With MACE-MPA-0 (machine-learned potential), we obtain for Sn2Pb2SSe3 (P3m1) a single-crystal elastic constant C11 of 34.56 GPa, a single-crystal elastic constant C12 of 43.81 GPa, a single-crystal elastic constant C13 of 3.64 GPa, a single-crystal elastic constant C33 of 54.37 GPa and a single-crystal elastic constant C44 of 7.50 GPa.
With mBJ, we obtain for C10H14O4Pt (P-1) (at 4 GPa) (remark: doubtful) an effective mass of electrons of 3.72 m0.
With r²SCAN, we obtain for HgZn₄SSe₄ (R3m, rhombohedral) an effective mass of electrons of 0.10 m0.
Calculations on MnRhCoGe (F4̄3m, cubic) with PBEsol+SOC yield a density of electronic states g(E) within roughly 0.2 eV on either side of the Fermi level of 0.298 states/eV per atom, a maximum atom-resolved spin moment of 3.324 Bohr magnetons and a maximum absolute m_orb over all atomic sites of 0.037 Bohr magnetons.
Calculations on ZrScB4 (P6/mmm) with LDA yield a ΔE_f of -1.0 eV/atom.
Calculations on Na₂PtS₂ (Immm, orthorhombic) with r²SCAN yield a ΔE_f of -1.0 eV/atom.
Calculations on SnGe₄Si₇ (Cm, monoclinic) (-2% biaxial strain in the (010) plane) with LDA yield a cell volume per atom of 21 Å3/atom.
Calculations on Ni₅Au₂Sb (I4/mmm, tetragonal) (on the lattice of Ni5Mn2Sb) with r²SCAN yield an average nearest-neighbour interatomic distance of 2.534 angstrom and an average nearest-neighbor distance at the 12-coordinate Au site of 2.631 angstrom.
With HLE16, we obtain for Cu₂ZnSnS₂Se₂ (P1, triclinic) a directionally averaged hole effective mass (harmonic mean) of 0.485 m0.
With PET-OMat-S (machine-learned potential), we obtain for TaAg₃ (P6̄m2, hexagonal) a K_0 of 109 GPa.
With HSE06, we obtain for GaAl₅N₅Sb (P3m1, trigonal) (+2.25% biaxial strain in the (0001) plane) a density of electronic states g(E) within roughly 0.4 eV on either side of the Fermi level of 0.076 states/eV per atom.
Calculations on HfSn₂O₆ (P3̄1m, trigonal) with PBEsol yield a Hill shear modulus of 100.9 GPa, a polycrystalline Young's modulus (Hill) of 259.1 GPa, a single-crystal elastic constant C11 of 351.6 GPa, a single-crystal elastic constant C12 of 159.2 GPa and a single-crystal elastic constant C13 of 147.4 GPa.
Calculations on Mn₂Co₃Ge (P6₃/mmc, hexagonal) with HISS yield a density of electronic states g(E) within roughly 0.4 eV on either side of the Fermi level of 0.241 states/eV per atom, an electron spin polarization in an energy window around E_F of -8.86 % and a maximum atom-resolved spin moment of 4.142 Bohr magnetons.
With PET-OMAD-S (machine-learned potential), we obtain for hcp elemental iron (+2.4% shear strain between [11-20] and [1-100]) an elastic strain energy of 3.237 meV/atom and a τ of 4.436 GPa.
Calculations on C₆H₄S₄ (P2₁/c, monoclinic) (at 3 GPa) with PET-MAD-S 1.6+D3(BJ) (machine-learned potential) (remark: without LO-TO splitting) yield a maximum zone-center phonon frequency (no LO-TO splitting) of 3257 cm⁻¹.
Calculations on scheelite LuNbO4 (I41/a) with BEEF-vdW yield a cell volume per atom of 12 Å3/atom.
With r²SCAN, we obtain for HfV2C2 (Immm) (on the lattice of TiV2C2) an average nearest-neighbour interatomic distance of 2.025 angstrom and an average nearest-neighbor distance at the 4-coordinate Hf site of 2.189 angstrom.
With r2SCAN+D3(BJ)-ATM, we obtain for Ta₃W₃Ti₂ (Immm, orthorhombic) (at 12 GPa) a density of electronic states g(E) within roughly 0.2 eV on either side of the Fermi level of 0.966 states/eV per atom.
When unstrained LaTaN2O (alloy, Imma) is measured, the band gap is 2.0 eV (optical measurement). With HSE06, we obtain for LaTaN₂O (Fmmm, orthorhombic) (-1.5% biaxial strain in the (001) plane) a calculated smallest valence-to-conduction band gap at the same k-point of 1.691 eV, a directionally averaged hole effective mass (harmonic mean) of 0.318 m0, an elastic strain energy of 8.610 meV/atom and a mean in-plane normal stress in the tension-positive convention of -7.005 GPa.
As measured, unstrained In2Te3 (α, F-43m) has a band gap of 1.12 eV (300 K, electrical). With r2SCAN+rVV10, we obtain for indium sesquitelluride (Cmc2₁, orthorhombic) (+1% biaxial strain in the (001) plane) a calculated E_g of 0.5 eV.
Calculations on BaLiZnAl (R3m, rhombohedral) (on the lattice of BaCuZnAl) with PBEsol yield a density of electronic states g(E) within roughly 0.2 eV on either side of the Fermi level of 0.602 states/eV per atom and a ⟨v_F⟩ of 3.942 10⁵ m/s.
With PET-OMat-S (machine-learned potential), we obtain for IrNi₅Cu₄ (P4/mmm, tetragonal) a Hill shear modulus of 77.99 GPa, a polycrystalline Young's modulus (Hill) of 205.7 GPa, a single-crystal elastic constant C11 of 305.5 GPa, a single-crystal elastic constant C12 of 112.1 GPa, a single-crystal elastic constant C13 of 164.5 GPa and a single-crystal elastic constant C33 of 214.2 GPa.
Calculations on Y₂Pt₄PbGa (P3̄m1, trigonal) with r²SCAN yield a crystallographic density D_x of 12.82 g/cc, an average nearest-neighbour interatomic distance of 2.779 angstrom, an a-axis lattice constant of 4.483 angstrom, a lattice constant c of 9.188 angstrom and an average nearest-neighbor distance at the 6-coordinate Pb site of 2.762 angstrom.
Measurements on unstrained Nb3Ir (Pm-3n) find a volume of 16.92 Å³/atom (diffraction). Calculations on A15 Nb₃Ir (+1% uniaxial strain along [111]) with r²SCAN yield a cell volume per atom of 17 Å3/atom.
In experiments on TmMn2Ge2 (I4/mmm), a = 3.954, c = 10.823 Å (polycrystal, 300 K, powder X-ray diffraction). With PBEsol, we obtain for TmMn₂Ge₂ (I4/mmm, tetragonal) an a-axis lattice constant of 3.881 angstrom, a lattice constant c of 10.69 angstrom, a crystallographic density D_x of 8.750 g/cc, an average nearest-neighbour interatomic distance of 2.518 angstrom, a smallest first-neighbour distance of manganese of 2.391 angstrom and a distance from Mn to its farthest first-shell neighbor of 2.391 angstrom.
With r2SCAN+D3(BJ), we obtain for monoclinic NaSbS2 (C2/c) (started as P-1) (remark: doubtful: it includes the strain energy of another functional's geometry) a relative total energy (C2/m phase taken as zero) of -22.83 meV/atom.
Calculations on Sr₂HfPt₄Ga₃ (P4̄m2, tetragonal) with PBEsol yield a cell volume per atom of 20 Å3/atom.
With vdW-DF2, we obtain for Mo₃Au (Pm3̄n, cubic) a density of electronic states g(E) within roughly 0.2 eV on either side of the Fermi level of 0.797 states/eV per atom.
With HSE06, we obtain for W₄IrRhAl₆ (P3̄m1, trigonal) (remark: doubtful: it includes the strain energy of another functional's geometry) a ΔE_f of -0.4 eV/atom.
With r2SCAN-L, we obtain for Pb₄SnSTe₄ (R3̄m, rhombohedral) (remark: doubtful: it includes the strain energy of another functional's geometry) a ΔE_f of -0.5 eV/atom.
With LDA, we obtain for TiCl2 (Fmm2) (-0.5% biaxial strain in the (010) plane) a cell volume per atom of 18 Å3/atom.
Calculations on ScVTa2O8 (P2) (+3% biaxial strain in the (001) plane, other dimensions held) with PBEsol yield a density of electronic states g(E) within roughly 0.4 eV on either side of the Fermi level of 0.307 states/eV per atom, an electron spin polarization in an energy window around E_F of 99.99 %, a maximum atom-resolved spin moment of 1.787 Bohr magnetons, an elastic strain energy of 26.17 meV/atom and a mean in-plane normal stress in the tension-positive convention of 12.14 GPa.